Formula & Symmetry & Case & Method & Remark & Result & experiment \\
\hline
La₄Te₇ & Cmm2, orthorhombic & neutral V_Te center (5-fold site), 33-atom cell & r²SCAN & - & density of states within about 0.4 eV of the Fermi level 0.275 states/eV per atom & - \\
AcFBrI & R3m, rhombohedral & isolated sheet, 2 layers & HSEsol & doubtful & ionization energy 7.26 eV & - \\
tetragonal H₄NBr & - & isolated sheet, 2 layers & r²SCAN+D3(BJ) & - & computed band gap 5.10 eV & - \\
SnGe₂SiSe₈ & P2, monoclinic & Ga_Ge center (site 2 of 2), 1 in 8 & PBEsol & - & substitution energy 0.11 eV & - \\
(001)-oriented SrNi₄P₂ surface & P4₂/mnm, tetragonal & 8.7 Å film & PBEsol & - & surface energy 1.57 J/m² & - \\
Mg₂Cd₄ZnSe₇ & R3m, rhombohedral & neutral V_Mg center (site 1 of 2), 42-atom cell, from the pure elements & PET-OMat-S (machine-learned potential) & - & formation energy 4.51 eV & - \\
MgCuO₂ & Cmme, orthorhombic & neutral V_Mg center, 32-atom cell & LDA & - & density of states within about 0.4 eV of the Fermi level 0.248 states/eV per atom & - \\
CsCl-type ruthenium monosilicide & Pm3̄m, cubic & Zn_Ru center, 1 in 16 & BEEF-vdW & - & density of states within about 0.4 eV of the Fermi level 0.229 states/eV per atom & - \\
(101̄0)-oriented ScRu₃Sn₂ surface & P3̄m1, trigonal & 3.9 Å film & BEEF-vdW & - & density of states within about 0.2 eV of the Fermi level 1.076 states/eV per atom & - \\
(100)-oriented B₂NP surface & P4̄m2, tetragonal & 4.3 Å film & HSE06 & - & computed band gap 0.00 eV & - \\
(001)-oriented UWC₂ surface & Pnma, orthorhombic & 11.0 Å film & r²SCAN & - & density of states within about 0.2 eV of the Fermi level 1.003 states/eV per atom & - \\
ZrTi2Fe3 & P4/mmm & (110) surface, 8.4 Å film & r²SCAN & doubtful & surface energy 1.95 J/m² & - \\
TiRhCoSn & F-43m & (110) surface, 4.4 Å film & LDA & not the ground state; doubtful: it includes the strain energy of another functional's geometry & surface energy 1.68 J/m² & - \\
Li₂ScInTe₄ & Fdd2, orthorhombic & - & PBEsol & - & formation energy -0.83 eV per atom & - \\
Ga₄TeSe₂S & P2/m, monoclinic & - & GW (G0W0@r²SCAN) & - & computed band gap 2.06 eV & - \\
(110)-oriented cadmium monoxide surface & I4/mcm, tetragonal & 10.8 Å film & HSE06 & - & mean distance to the nearest neighbour 2.201 Å; distance between the film's outermost nuclei 8.615 Å; shortest distance between two atoms 2.180 Å & - \\
Ga6N2PAs3 & P1 & - & r²SCAN & - & density of states within about 0.4 eV of the Fermi level 0.052 states/eV per atom & - \\
Cs₃PdH₅ & P4/mbm, tetragonal & neutral V_Cs center (10-fold site), 36-atom cell & r²SCAN+rVV10 & doubtful & net spin moment of the cell 1 μB & - \\
SrTe₂ & Pnma, orthorhombic & neutral V_Te center (8-fold site), 24-atom cell & r²SCAN & - & mean outward shift of the defect site's first shell of neighbours 0.012 Å; largest shift of a host atom 0.553 Å & - \\
ScVO3 & R-3 & (11-20) surface, 7.7 Å film & PBEsol & - & density of states within about 0.2 eV of the Fermi level 0.420 states/eV per atom; spin polarisation near the Fermi level 98.97 %; largest spin moment on one atom 1.704 μB & - \\
LaIrCoO6 & P312 & - & CHGNet 0.3.0 (machine-learned potential) & - & lowest optical phonon at the zone centre (negative if imaginary) 59.07 cm⁻¹ & - \\
Mg₃La₄Ag & P4/mmm, tetragonal & Hg_Ag center, 1 in 4 & LDA & - & density of states within about 0.4 eV of the Fermi level 1.029 states/eV per atom & - \\
(100)-oriented V₄Ru₄Ni₅ surface & I4/m, tetragonal & 13.8 Å film & LDA & - & density of states within about 0.2 eV of the Fermi level 0.971 states/eV per atom & - \\
Ta2Ru3In & P4/mmm & neutral Ta vacancy, 24-atom cell, from the pure elements & HSE06 & doubtful: it includes the strain energy of another functional's geometry & formation energy 1.40 eV & - \\
TiSnTaSe₆ & P3m1, trigonal & Pb_Sn center, 1 in 4 & LDA & doubtful: it includes the strain energy of another functional's geometry & substitution energy 1.22 eV & - \\
hexagonal gallium monotelluride & - & Cl_Ga center, 1 in 16 & HSE06+D3(BJ) & - & density of states within about 0.4 eV of the Fermi level 0.146 states/eV per atom & - \\
(101)-oriented Rb₂Hg₂SnI₄ surface & I4/mmm, tetragonal & 12.5 Å film & HSE06 & - & ionization energy 4.80 eV & - \\
CaPtAl₄ & P2₁/m, monoclinic & In_Al center (4-fold site), 1 in 16 & PBEsol & - & substitution energy 0.66 eV & - \\
NbBr₂I₂ & Immm, orthorhombic & Te_I center (site 1 of 2), 1 in 16 & r²SCAN+D3(BJ) & - & net spin moment of the cell 1 μB; largest spin moment on one atom 0.387 μB & - \\
InGa₄As₂Sb₃ & R3m, rhombohedral & - & r²SCAN & - & lattice constant a 4.271 Å; lattice constant c 52.31 Å & - \\
(110)-oriented Hf₂NbAg surface & P4/mmm, tetragonal & 7.1 Å film & PBEsol & doubtful & density of states within about 0.2 eV of the Fermi level 1.389 states/eV per atom & - \\
AgC₄NH₃I & P1̄, triclinic & neutral V_I center, 60-atom cell & HSE06+D3(BJ) & - & computed widest gap near the Fermi level 2.631 eV; computed gap between filled and empty levels 0.154 eV; net spin moment of the cell 1 μB; largest spin moment on one atom 0.054 μB & undoped AgC4NH3I (P-1): optical gap 2.92 eV (powder, diffuse reflectance) \\